Hf3C2 (P63/mmc), at 1.5 GPa by rVV10 -> DOS within ~0.2 eV of EF 0.276 states/eV per atom
PtCu5 (C2/m, No. 12) by WC -> DOS within ~0.2 eV of EF 0.312 states/eV per atom
HfZr2NbN4 (R3m), +0.75% uniaxial strain along [0001] by r2SCAN meta-GGA -> DOS within ~0.2 eV of EF 0.351 states/eV per atom, E_strain 0.609 meV atom⁻¹, uniaxial stress (tension positive) 2.281 GPa
P2O3 (phosphorus(III) oxide) (P4_2/mcm, No. 132) by r2SCAN meta-GGA -> DOS within ~0.2 eV of EF 0.168 states/eV per atom
Y2Mn2O3S3 (P-4m2, No. 115) by DFT (PBEsol) -> DOS within ~0.2 eV of EF 0.464 states/eV per atom, near-EF spin polarization -25.91 %, largest atomic spin magnetic moment 3.151 μB
CoPb2TeO6 (Fm-3m, No. 225), +2% isotropic strain within the (001) plane by DFT (PBE) (remark: not the ground state) -> DOS within ~0.2 eV of EF 0.551 states/eV per atom, near-EF spin polarization -99.20 %, largest atomic spin magnetic moment 2.536 μB, E_strain 1.325 meV atom⁻¹, average in-plane stress (tensile positive) 1.626 GPa; vs experimental value: unstrained CoPb2TeO6 (monoclinic ordered double perovskite, P21/c): ordered moment 2.43 μB (for Co, 5 K, neutron powder diffraction)
In4GaSbAs4 (I4mm, No. 107) by DFT (PBEsol) (remark: doubtful) -> DOS within ~0.2 eV of EF 0.461 states/eV per atom
InCuNiSn (F-43m), on the lattice of AuCuNiSn by DFT-LDA -> DOS within ~0.2 eV of EF 0.471 states/eV per atom, avg. Fermi velocity vF 7.237 10⁵ m/s, largest atomic spin magnetic moment 0.000 μB
CrAlHfN3 (I4mm, No. 107) by SCAN (remark: doubtful: the cell isn't fully relaxed) -> DOS within ~0.2 eV of EF 0.171 states/eV per atom, near-EF spin polarization -42.73 %, largest atomic spin magnetic moment 0.519 μB
rock-salt tantalum(IV) carbide by DFT (PBEsol) -> DOS within ~0.2 eV of EF 0.310 states/eV per atom, avg. Fermi velocity vF 9.592 10⁵ m/s
TaGe (F-43m, No. 216) by r2SCAN meta-GGA -> DOS within ~0.2 eV of EF 0.698 states/eV per atom, avg. Fermi velocity vF 4.244 10⁵ m/s
TaWNb2P4 (Amm2, No. 38) by DFT (PBEsol) -> DOS within ~0.2 eV of EF 0.318 states/eV per atom
Ga2Al2N3P (P3m1, No. 156) by LAK -> DOS within ~0.2 eV of EF 0.036 states/eV per atom
BiTaSe4 (P-6m2) by DFT-LDA -> DOS within ~0.2 eV of EF 0.758 states/eV per atom
CsCl-type TiCo, -0.75% uniaxial deformation along [111] by LDA (VWN) (remark: doubtful) -> DOS within ~0.2 eV of EF 1.386 states/eV per atom, avg. Fermi velocity vF 3.189 10⁵ m/s
WPBr (P-6m2, No. 187) by PBE+D3(BJ) -> DOS within ~0.2 eV of EF 0.833 states/eV per atom